Calculated properties

- Cs2MgI4 (I4/mmm): r2SCAN meta-GGA cell volume per atom 46.8 Å³ per atom
- La2S3 (R-3c): WC cell volume per atom 28.9 Å³ per atom; vs measured: La2S3 (Pnma): volume 25.78 Å³/atom (diffraction)
- FrPbBi (Imm2), (010)-oriented surface, 7.2 Å thick: HSE06 hybrid DFT CBM depth below vacuum 2.17 eV
- Mg2SiGeO6 (Cm): MACE-MPA-0 (machine-learned potential) (remark: doubtful: it relaxed to a cell whose proportions differ from the given one's by over 8%) ΔH_f -2.40 eV/atom
- BeZn3Te4 (P-43m): DFT (PBEsol) cell volume per atom 26.4 Å³ per atom
- Sc5AlN6 (Pmmm), neutral scandium vacancy (site 1 of 3), supercell size: 48 atoms: r2SCAN+D3(BJ) (remark: doubtful: the moment doesn't fit the electron count, so bands are partly filled on this k-mesh) net magnetic moment of the simulation cell (spin only) 1.282 μ_B, largest atomic spin magnetic moment 0.195 μ_B
- L10 CoPt, hafnium dopant on a cobalt site, 1 in every 16 substituted: DFT (PBEsol) DOS near E_F (about ±0.4 eV) 1.125 states/eV per atom, spin polarisation of the electronic states near the Fermi level -57.89 %, net magnetic moment of the simulation cell (spin only) 32.94 μ_B, largest atomic spin magnetic moment 1.926 μ_B
- Pb4Sn3S5Se2 (Cm), neutral lead on the tin site (site 1 of 3), 42-atom host supercell, chemical potentials taken from the elemental phases: DFT (PBEsol) formation enthalpy -0.17 eV